First-principles data

Sc2C (R-3m); r2SCAN (remark: the magnetic order is undecided); max. atomic moment 0.02 Bohr magnetons; spontaneous magnetization 0.04 T; magnitude of the spin polarisation of the Fermi-level density of states 37 %
NiCo4Ho (P-6m2); r2SCAN (remark: 4f moments left out); max. atomic moment 1.85 Bohr magnetons; spontaneous magnetization 0.97 T; magnitude of the spin polarisation of the Fermi-level density of states 58 %; energy of the lowest non-ferromagnetic order relative to the ferromagnetic state 71 meV per magnetic atom
HfNi12Zn3 (Im-3m); PBEsol; max. atomic moment 0.30 Bohr magnetons; spontaneous magnetization 0.21 T; magnitude of the spin polarisation of the Fermi-level density of states 58 %; energy of the lowest non-ferromagnetic order relative to the ferromagnetic state 8 meV per magnetic atom
FeSb4 (C2/m); r2SCAN; max. atomic moment 2.29 Bohr magnetons; spontaneous magnetization 0.00 T; magnitude of the spin polarisation of the Fermi-level density of states 0.00 %; energy of the lowest non-ferromagnetic order relative to the ferromagnetic state -7 meV per magnetic atom
Bi5Fe2O12 (C2/m); r²SCAN+U (remark: the magnetic order is undecided); max. atomic moment 3.93 Bohr magnetons; spontaneous magnetization 0.41 T; magnitude of the spin polarisation of the Fermi-level density of states 96 %; energy of the lowest non-ferromagnetic order relative to the ferromagnetic state 0.0 meV per magnetic atom
CuY2Ge4O12 (P-1); r2SCAN (remark: the magnetic order is undecided); max. atomic moment 0.71 Bohr magnetons; spontaneous magnetization 0.05 T; energy of the lowest non-ferromagnetic order relative to the ferromagnetic state 0.0 meV per magnetic atom
ScZr2Bi (I-4); r2SCAN (remark: the magnetic order is undecided); max. atomic moment 0.18 Bohr magnetons; spontaneous magnetization 0.05 T; magnitude of the spin polarisation of the Fermi-level density of states 22 %; energy of the lowest non-ferromagnetic order relative to the ferromagnetic state 2 meV per magnetic atom
FeCo5Ga4 (P4/mmm); r2SCAN; max. atomic moment 3.09 Bohr magnetons; spontaneous magnetization 0.51 T; magnitude of the spin polarisation of the Fermi-level density of states 5 %; energy of the lowest non-ferromagnetic order relative to the ferromagnetic state 118 meV per magnetic atom
Cr2Ca2O5 (Ima2); r²SCAN+U; max. atomic moment 2.35 Bohr magnetons; spontaneous magnetization 0.00 T; energy of the lowest non-ferromagnetic order relative to the ferromagnetic state -40 meV per magnetic atom
Ga4MnZnS8 (P-4); r²SCAN+rVV10; max. atomic moment 4.15 Bohr magnetons; spontaneous magnetization 0.00 T; energy of the lowest non-ferromagnetic order relative to the ferromagnetic state -8 meV per magnetic atom
CuCo2Ge2 (P-6m2); OFR2 (remark: the magnetic order is undecided); max. atomic moment 0.92 Bohr magnetons; spontaneous magnetization 0.00 T; magnitude of the spin polarisation of the Fermi-level density of states 0.00 %; energy of the lowest non-ferromagnetic order relative to the ferromagnetic state -3 meV per magnetic atom
Al4Fe8Y (I4/mmm); r2SCAN; max. atomic moment 2.84 Bohr magnetons; spontaneous magnetization 1.21 T; magnitude of the spin polarisation of the Fermi-level density of states 27 %; energy of the lowest non-ferromagnetic order relative to the ferromagnetic state 85 meV per magnetic atom
VFeO4 (Cmcm); r²SCAN+U; max. atomic moment 3.99 Bohr magnetons; spontaneous magnetization 0.00 T; energy of the lowest non-ferromagnetic order relative to the ferromagnetic state -23 meV per magnetic atom [lab value: VFeO4 (P-1): ordered moment = 4.51 μB (for Fe, the largest of three sites, along the ellipse's major axis, at 2 K, by neutron diffraction)]
Pt8Mn (I4/mmm); r2SCAN; max. atomic moment 4.06 Bohr magnetons; spontaneous magnetization 0.48 T; magnitude of the spin polarisation of the Fermi-level density of states 12 %; energy of the lowest non-ferromagnetic order relative to the ferromagnetic state 14 meV per magnetic atom
Sn4Ga2Mn6Zr (P6/mmm); r2SCAN; max. atomic moment 3.63 Bohr magnetons; spontaneous magnetization 1.02 T; magnitude of the spin polarisation of the Fermi-level density of states 35 %; energy of the lowest non-ferromagnetic order relative to the ferromagnetic state 14 meV per magnetic atom
BaGd2Se4 (Pnma); r2SCAN (remark: the magnetic order is undecided); max. atomic moment 6.99 Bohr magnetons; spontaneous magnetization 0.00 T; energy of the lowest non-ferromagnetic order relative to the ferromagnetic state -1 meV per magnetic atom
Ga4Mn3 (C2/m); r2SCAN (remark: the magnetic order is undecided); max. atomic moment 3.47 Bohr magnetons; spontaneous magnetization 0.00 T; magnitude of the spin polarisation of the Fermi-level density of states 0.00 %
Ga4V2Hf (I4/mmm); r2SCAN; max. atomic moment 1.38 Bohr magnetons; spontaneous magnetization 0.00 T; magnitude of the spin polarisation of the Fermi-level density of states 0.00 %; energy of the lowest non-ferromagnetic order relative to the ferromagnetic state -94 meV per magnetic atom
Cr2Sc4O9 (P-3c1); r²SCAN+U; max. atomic moment 2.43 Bohr magnetons; spontaneous magnetization 0.00 T; energy of the lowest non-ferromagnetic order relative to the ferromagnetic state -12.1 meV per magnetic atom
Ga3Fe5Ge2 (Cmcm); r2SCAN; max. atomic moment 2.51 Bohr magnetons; spontaneous magnetization 0.00 T; magnitude of the spin polarisation of the Fermi-level density of states 0.00 %; energy of the lowest non-ferromagnetic order relative to the ferromagnetic state -13 meV per magnetic atom
RuY6O12 (R-3); r2SCAN (remark: the magnetic order is undecided); max. atomic moment 1.10 Bohr magnetons; spontaneous magnetization 0.09 T; energy of the lowest non-ferromagnetic order relative to the ferromagnetic state 1 meV per magnetic atom
BaLa4Cu4FeO13 (P4/m); r2SCAN; max. atomic moment 3.67 Bohr magnetons; spontaneous magnetization 0.00 T; magnitude of the spin polarisation of the Fermi-level density of states 0.00 %; energy of the lowest non-ferromagnetic order relative to the ferromagnetic state -99 meV per magnetic atom
ReCr8 (I4/mmm); r2SCAN; max. atomic moment 2.35 Bohr magnetons; spontaneous magnetization 0.00 T; magnitude of the spin polarisation of the Fermi-level density of states 0.00 %; energy of the lowest non-ferromagnetic order relative to the ferromagnetic state -213 meV per magnetic atom
Mo6Cs10N15 (R-3c); HSE06; max. atomic moment 0.07 Bohr magnetons; spontaneous magnetization 0.02 T